SrCaZr2O6 (P4/mmm)
functional: HSE06@PBE
calculated minimum vertical band gap: 5.365 eV

MgO (magnesium monoxide) (No. 136)
functional: HSE06@PBE
calculated minimum vertical band gap: 5.067 eV
experiment: MgO (Fm-3m): band gap 7.8 eV

HfMg2O6Si (No. 9)
functional: HSE06@PBE
calculated minimum vertical band gap: 6.635 eV

AlB2N3 (No. 38)
functional: HSE06@PBE
calculated minimum vertical band gap: 4.034 eV

O6SnSr2Zr (No. 25)
functional: HSE06@PBE
calculated minimum vertical band gap: 4.762 eV

Al2GaIn3N6 (No. 156)
functional: HSE06@PBE
calculated minimum vertical band gap: 1.234 eV

BaHfO6SrTi (No. 47)
functional: DFT (LDA)
calculated minimum vertical band gap: 2.341 eV

ordered In0.5Al0.5Se (No. 8), +1% axial strain in the [100] direction
functional: PBE+D3
calculated minimum vertical band gap: 1.114 eV

NaLiNb2O6 (R3), +1.5% shear strain between [0001] and [1-100]
functional: HSE06@PBE
calculated minimum vertical band gap: 5.090 eV

LaOS (No. 64)
functional: HSE06@PBE
calculated minimum vertical band gap: 3.146 eV

calcite-type nickelous carbonate
functional: revTPSS
calculated minimum vertical band gap: 2.186 eV

Ga2N4ScY (No. 10)
functional: DFT (LDA)
calculated minimum vertical band gap: 1.329 eV

AsClInLu, atomically thin sheet
functional: PBE0@PBE
calculated minimum vertical band gap: 3.543 eV

H6Hf3O4Pb (No. 225), pressure: 12 GPa
functional: PBE0@PBE
calculated minimum vertical band gap: 3.521 eV

hawleyite (cadmium monosulfide)
functional: GW (G₀W₀@PBE)
calculated minimum vertical band gap: 2.147 eV
experiment: band gap 2.42 eV (sphalerite, 298 K)

ScInN2 (R-3m), +3% biaxial strain in the (10-10) plane, other dimensions held
functional: DFT (LDA)
calculated minimum vertical band gap: 1.949 eV

MoO3 (molybdic anhydride), atomically thin sheet, uniaxial ΔL/L_0 = -0.5% along the in-plane direction orthogonal to a shortest lattice vector
functional: HSE03
calculated minimum vertical band gap: 3.754 eV

NaLaZr2O6 (Fm-3m)
functional: PBE0@PBE
calculated minimum vertical band gap: 5.462 eV

Ga8SnGeO16 (P-1), -2% biaxial strain in the (010) plane
functional: DFT-PBEsol
calculated minimum vertical band gap: 2.347 eV

BaCaO6Ti2 (No. 38)
functional: GW (G₀W₀@PBE)
calculated minimum vertical band gap: 4.524 eV

PtS2 (P63mc)
functional: HSE06@PBE
calculated minimum vertical band gap: 1.652 eV

ordered Sc0.75Al0.25N (No. 65)
functional: DFT (LDA)
remark: doubtful: the gap is so narrow that the bands may be crossed or inverted
calculated minimum vertical band gap: 0.067 eV

Bi3SbSe6, atomically thin sheet
functional: DFT-HSE06
calculated minimum vertical band gap: 1.570 eV

B2NbO12Ta2Tl3 (No. 38)
functional: PBE0
calculated minimum vertical band gap: 3.874 eV